{"formula": "calcium iron phosphide CaFe2P2", "sg": "I4/mmm", "xc": "r²SCAN", "average volume per atom [A^3/atom]": 16.0, "experimental value": "volume 14.84 Å³/atom (diffraction)"}